{"formula": "O4 Si1 Ta1", "sg": "P2₁", "xc": "r2SCAN", "volume [Å³ per atom]": 12.6}
{"formula": "Fe1 O4 P1(1 1 0)", "sg": "C222₁", "xc": "r2SCAN+U", "ionization energy [eV]": 8.57}
{"formula": "P1 Ru2(1 1 0)", "sg": "Fm3̄m", "xc": "r2SCAN", "surface energy [J/m²]": 1.82}
{"formula": "Ag2 Al1 In1 Te4", "sg": "I4̄", "xc": "r2SCAN+rVV10", "magnetic moment [μB per atom]": 0.00}
{"formula": "Ga2 Mn3 Si4", "sg": "Cmcm", "xc": "r2SCAN", "largest atomic moment [μB]": 1.54, "magnetisation [T]": 0.00, "size of the spin polarisation at Fermi level [%]": 0.00, "lead of parallel spins over the best other order [meV per magnetic atom]": -69.6}
{"formula": "Ag1 Bi2 Cd2 Na3 O1(0 1 1)", "sg": "Immm", "xc": "r2SCAN", "work function [eV]": 3.71}
{"formula": "Ga2 Ge1 O8 Si1 Sr1", "sg": "P2₁/c", "xc": "r2SCAN", "computed least direct gap [eV]": 4.26}
{"formula": "Al1 O4 Sb1", "sg": "P4̄2₁m", "xc": "derived from diffusion Monte Carlo on cohesion (with LDA's fixed nodes) and from the RPA on formation and cohesion (on r2SCAN's orbitals)", "shortfall of the RPA's cohesive energy [eV per atom]": 0.35}
{"formula": "C1 Mn2 Ti3 V1", "sg": "P4/mmm", "xc": "r2SCAN", "remark": "the magnetic order is undecided", "magnetic moment [μB per atom]": 0.10}
{"formula": "L21 Mn₂TiSi(1 1 0)", "xc": "r2SCAN", "surface energy [J/m²]": 2.05}
{"formula": "Co1 Ir1 P1", "sg": "Pnma", "xc": "r2SCAN", "formation energy [eV per atom]": -0.33}
{"formula": "FeRu3Al2", "sg": "P-3m1", "xc": "r2SCAN", "magnetic moment [μB per atom]": 0.00}
{"formula": "P4 Ru3 Y1", "sg": "Pnnm", "xc": "r2SCAN+rVV10", "formation energy [eV per atom]": -0.56}
{"formula": "As1 Hg4 In1 Se4", "sg": "R3m", "xc": "r2SCAN+rVV10", "shear modulus [GPa]": 12, "Young's modulus [GPa]": 35}
{"formula": "MgAlSb", "sg": "P3m1", "xc": "r2SCAN+rVV10", "computed band gap [eV]": 0.00}
{"formula": "Mg3 Ni1 Sb1", "sg": "R3m", "xc": "r2SCAN+rVV10", "formation energy [eV per atom]": -0.24}
{"formula": "C2 Mn3", "sg": "Cmcm", "xc": "r2SCAN", "largest atomic moment [μB]": 2.48, "magnetisation [T]": 1.80, "size of the spin polarisation at Fermi level [%]": 19, "lead of parallel spins over the best other order [meV per magnetic atom]": 21}
{"formula": "YMg3N3", "sg": "P63/mmc", "xc": "r2SCAN", "density [g/cm³]": 3.68, "cohesive energy [eV/atom]": 4.54}
{"formula": "Co1 Ge1 Mn14", "sg": "Pm3̄m", "xc": "r2SCAN", "gain of a spin spiral over the lowest collinear order [meV per magnetic atom]": 0.0, "twist of the spin spiral [° per nm]": 0, "angle from collinear of the spiral's nearest spins that turn [°]": 0.00, "share of a twist's cost that competing couplings take away [%]": 30}
{"formula": "O2 V1", "sg": "C2/c", "xc": "r2SCAN", "formation energy [eV per atom]": -2.60, "expt.": "V2O4 (lenoblite): formation enthalpy -1435 kJ/mol (298 K)"}
{"formula": "Al1 Co1 Cs4 Cu4 F24 Li2", "sg": "P1", "xc": "r2SCAN+U", "volume [Å³ per atom]": 14.4}
{"formula": "P2Se5", "sg": "P-1", "case": "no spin", "xc": "r2SCAN+rVV10", "volume [Å³ per atom]": 27.1, "expt.": "P2Se5 (P21/c): volume 26.97 Å³/atom (295 K, diffraction)"}
{"formula": "B1 Pd1 Sc1", "sg": "Cmmm", "xc": "r2SCAN", "density [g/cm³]": 6.76, "energy above competing phases [meV/atom]": 72, "cohesive energy [eV/atom]": 5.61, "states at Fermi level [per eV per atom]": 0.28}
{"formula": "Mg1 O5 Ru2", "sg": "C2/c", "xc": "r2SCAN", "density [g/cm³]": 5.93, "energy above competing phases [meV/atom]": 115, "cohesive energy [eV/atom]": 5.09, "states at Fermi level [per eV per atom]": 0.25}